Simulation summary

Formula & Symmetry & System & Theory & Mean atomic volume [Å3/atom] & experiment \\
\hline
cubic SnO$_2$ & No. 205 & under biaxial strain of +1% in the (111) plane & CHGNet 0.3.0 (machine-learned potential) & 12 & unstrained SnO2 (P42/mnm): volume = 11.97 Å³/atom (diffraction) \\
monoclinic Pb$_6$HgZnSe$_8$ & No. 10 & under biaxial strain of -1.2% in the (001) plane & GGA-PBE & 29 & - \\
Ag2InTaO5 & P4mm & at 15 GPa & r2SCAN meta-GGA & 13 & - \\
tetragonal AlTiNbO$_6$ & No. 102 & +1% [110] uniaxial strain & MACE-MPA-0 (machine-learned potential) & 11 & - \\
BaAl2Te4 & I422 & - & PET-OMat-S (machine-learned potential) & 37 & BaAl2Te4 (P4/nbm): volume = 34.77 Å³/atom (diffraction) \\
Pb2HfSnO6 & I4/m & - & GGA-PBE & 14 & - \\
rocksalt PbS & - & under biaxial strain of +1.5% in the (001) plane & GGA-PBE & 28 & unstrained PbS (Fm-3m): volume = 25.98 Å³/atom (200 K, diffraction) \\
tetragonal Mn$_2$Ga$_2$Ge & No. 116 & - & GGA-PBE & 15 & - \\
hexagonal MoPb$_2$ & No. 180 & - & PET-OMAD-S (machine-learned potential) & 22 & - \\
monoclinic SnSi$_2$CO$_8$ & No. 5 & - & GGA-PBEsol & 12 & - \\
orthorhombic Nd$_2$FeAs$_2$ & No. 72 & - & GGA-PBE & 24 & - \\
orthorhombic SnSi$_7$ & No. 38 & under biaxial strain of +1% in the (001) plane & CHGNet 0.3.0 (machine-learned potential) & 22 & - \\
rhombohedral In$_4$NPSb$_2$ & No. 160 & 1 GPa & GGA-PBEsol & 27 & - \\
orthorhombic CoNiB$_2$ & No. 31 & -1.5% [100] uniaxial strain & PET-OMat-S (machine-learned potential) & 8 & - \\
monoclinic MgCdZn$_2$Se$_4$ & No. 8 & - & MACE-MPA-0 (machine-learned potential) & 26 & - \\
tetragonal CsRbBa$_2$Cl$_6$ & No. 123 & - & GGA-PBEsol & 42 & - \\
orthorhombic HfNb$_3$O$_8$ & No. 71 & under biaxial strain of -2.4% in the (001) plane & GGA-PBEsol & 11 & - \\
CuAu-ordered GaAlN$_2$ & No. 115 & - & GGA-PBEsol & 11 & - \\
tetragonal Sc$_3$Ta$_3$Cd$_2$ & No. 115 & under biaxial strain of +2% in the (100) plane & GGA-PBE & 21 & - \\
Rb₂AgInCl₆ double perovskite & - & - & r2SCAN meta-GGA & 28 & - \\
cubic PbHfO$_3$ & No. 221 & - & GGA-PBEsol & 14 & PbHfO3 (Pbam): volume = 14.10 Å³/atom (100 K, diffraction) \\
hexagonal Ta$_2$NbC$_3$ & No. 187 & -2% [0001] uniaxial strain & r2SCAN meta-GGA & 13 & - \\
W2CoGa & Fm-3m & - & GGA-PBE & 14 & - \\
Mo₂AlAgO₈ & No. 3 & - & PET-MAD-S 1.6 (machine-learned potential) & 11 & - \\